Simulation summary

| formula | symmetry | case | experiment | theory | remark | volume [A^3/atom] |
|---|---|---|---|---|---|---|
| tetragonal CuRuMo | No. 107 | - | - | r²SCAN | - | 14 |
| rhombohedral Co6Nb6Ta | No. 166 | +0.75% (10-10) biaxial strain | - | r²SCAN | - | 14 |
| monoclinic Fe2NiSe4 | No. 12 | -1.5% (001) biaxial strain | - | r²SCAN | doubtful | 17 |
| ScAgHfS4 | Imma | -3% uniaxial strain along [010] | - | PET-OMAD-S (machine-learned potential) | - | 21 |
| triclinic C23H25NO4 | No. 2 | at 2 GPa | C23H25NO4 (P-1) at ambient pressure: volume 9.66 Å³/atom (173 K, diffraction) | r2SCAN+D3(BJ) | - | 8 |
| Ti3NbC2N2 | R-3m | - | - | PBEsol | - | 10 |
| La2Pt2SiGe3 | Amm2 | -1.5% uniaxial strain along [001] | - | PET-OMat-S (machine-learned potential) | - | 21 |
| orthorhombic GaAlAu2S4 | No. 23 | - | - | PET-MAD-S 1.6+D3(BJ) (machine-learned potential) | - | 21 |
| tetragonal Al4Mo3 | No. 139 | - | - | HSE06 | - | 15 |
| hexagonal ErCsS2 | No. 194 | - | - | PBEsol | not the ground state | 28 |
| Rh5Pt4 | I4/mmm | - | - | PBEsol | - | 14 |
| monoclinic ordered Sn0.5Ge0.125Si0.375 | No. 8 | +1.6% (001) biaxial strain | - | PBEsol | - | 28 |
| tetragonal Ir3MoTi2Hf2 | No. 119 | - | - | PBEsol | - | 16 |
| orthorhombic HfBa2OS3 | No. 71 | -1% (001) biaxial strain | - | HSE06 | - | 24 |
| Pd5AuBi | P4/mmm | - | - | PBEsol | - | 17 |
| Ba2Pt4Sn3Bi | P-4m2 | - | - | HSE06 | - | 25 |
| cubic InAu6Sr2 | No. 225 | - | - | PBEsol | - | 23 |
| VTaSiC3 | P3m1 | - | - | mBEEF | - | 12 |
| AgCd2GaS4 | I-42m | - | AgCd2GaS4 (Pmn21): volume 23.30 Å³/atom (293 K, diffraction) | PET-MAD-S 1.6+D3(BJ) (machine-learned potential) | - | 23 |
| monoclinic MoZn2O4 | No. 15 | +2.4% [010] uniaxial strain | - | PBEsol | - | 13 |
| B1 TiC | - | +0.5% [110] uniaxial strain | unstrained TiC (Fm-3m): volume 10.13 Å³/atom (diffraction) | TM | - | 10 |
| orthorhombic Pb2Sn2SeTe3 | No. 65 | at 2 GPa | - | r²SCAN | - | 31 |
| MgCd4O5 | I4/m | - | - | HSE06 | - | 12 |
| hexagonal Mg6FeGe2 | No. 189 | -4.5% (11-20) biaxial strain | - | PBEsol | - | 17 |